DFT results

tetragonal Hf₂CO (P4/nmm) was studied in r²SCAN, where its cell volume per atom equals 12.1 Å3/atom.
orthorhombic niobium (Fddd) was studied in GFN1-xTB (tight binding) (remark: doubtful: it relaxed to a cell whose proportions differ from the given one's by over 8%), where its cell volume per atom equals 19.7 Å3/atom. In the lab, Nb (Im-3m) shows a volume of 17.98 Å³/atom (diffraction).
Within GGA-PBEsol, hexagonal MnCoGe (P6₃/mmc) is found to have a cell volume per atom of 11.7 Å3/atom.
Within PET-MAD-S 1.6 (machine-learned potential), calcite-type zinc carbonate (external pressure of 4.5 GPa) is found to have a cell volume per atom of 9.0 Å3/atom. When ZnCO3 (R-3c) at ambient pressure is measured, the volume is 9.39 Å³/atom (diffraction).
monoclinic Li₂LuYSe₄ (P2/m) was studied in WC, where its cell volume per atom equals 21.9 Å3/atom.
Within rev-vdW-DF2, Au2Pd2SnSb (R3m) is found to have a cell volume per atom of 21.1 Å3/atom.
tetragonal ordered BaI₁.₅Br₀.₅ (P-4m2) was studied in PET-OMat-S+D3(BJ) (machine-learned potential), where its cell volume per atom equals 44.7 Å3/atom.
rhombohedral BaRhAg₂ (R3m) was studied in SOGGA11, where its cell volume per atom equals 28.3 Å3/atom.
Within r2SCAN+SOC, γ'-molybdenum monocarbide is found to have a cell volume per atom of 10.4 Å3/atom.
orthorhombic Al₄N₂AsSb (Pmm2) was studied in r²SCAN, where its cell volume per atom equals 16.6 Å3/atom.
Within PET-MAD-S 1.6 (machine-learned potential), rhombohedral In₂B₂P₃Sb (R3m) is found to have a cell volume per atom of 20.1 Å3/atom.
Within HSE06+D3(BJ), orthorhombic BiSb₃Se₆ (Pmn2₁) is found to have a cell volume per atom of 25.8 Å3/atom.
Within B3LYP, trigonal GaB₃As₃Sb (P3m1) is found to have a cell volume per atom of 17.5 Å3/atom.
Within HSE, monoclinic Ga₆P₃Sb₂As (Cm) is found to have a cell volume per atom of 23.4 Å3/atom.
orthorhombic gallium(III) selenide was studied in r²SCAN, where its cell volume per atom equals 25.3 Å3/atom. As measured, Ga2Se3 (Cc) has a volume of 24.56 Å³/atom (diffraction).
orthorhombic LaYCuGe (Amm2) was studied in optB86b-vdW, where its cell volume per atom equals 24.0 Å3/atom.
cubic HfAuCu₄ (F-43m) (external pressure of 8 GPa) was studied in optB86b-vdW, where its cell volume per atom equals 13.1 Å3/atom.
monoclinic lutetium(III) selenide (C2/c) was studied in r2SCAN+SOC, where its cell volume per atom equals 26.9 Å3/atom.
Within GGA-PBEsol, orthorhombic Co₅Ga (Cmmm) is found to have a cell volume per atom of 10.8 Å3/atom.
Within DFT-LDA, cubic YScAuAg (F-43m) is found to have a cell volume per atom of 20.2 Å3/atom.
Within GGA-PBEsol, rhombohedral ordered In₀.₅Al₀.₅N (R3m) is found to have a cell volume per atom of 12.9 Å3/atom.
Within GGA-PBEsol, monoclinic LuSbO₄ (P2₁/c) is found to have a cell volume per atom of 12.7 Å3/atom.
Within revTPSS, cubic WRu₂Cu (Fm-3m) is found to have a cell volume per atom of 13.7 Å3/atom.
rhombohedral thallium hexafluorophosphate (R-3m) (-0.8% biaxial strain parallel to (0001)) was studied in PET-OMat-S (machine-learned potential), where its cell volume per atom equals 15.8 Å3/atom. Experiment gives unstrained TlPF6 (Pa-3) a volume of 15.64 Å³/atom (diffraction).